According to PET-MAD-S 1.6 (machine-learned potential), Zn5S2Se2Te in R3m has a cell volume per atom of 22.6 Å3/atom. At the r²SCAN level, Ca2LaGeP in P4mm shows a cell volume per atom of 33.2 Å3/atom. At the r²SCAN+rVV10 level, cubic GeTe in Fm-3m shows a cell volume per atom of 26.3 Å3/atom. In experiments on it, the volume is 26.81 Å³/atom (diffraction). According to GFN1-xTB (tight binding), SnSi5Ge6 in Pmm2 has a cell volume per atom of 23.8 Å3/atom. According to r²SCAN+D3(BJ), W3SnS4Te4 in P3m1 has a cell volume per atom of 22.7 Å3/atom. According to PET-MAD-S 1.6 (machine-learned potential), rock-salt GeC in Fm-3m has a cell volume per atom of 10.2 Å3/atom. According to PET-OMat-S+D3(BJ) (machine-learned potential), ordered Hg0.5Cd0.5Te in P-4m2 has a cell volume per atom of 35.0 Å3/atom. At the GGA-PBE level, Cd2ZnTe3 in Cmc2_1 (-1% biaxial strain parallel to (010)) shows a cell volume per atom of 34.0 Å3/atom.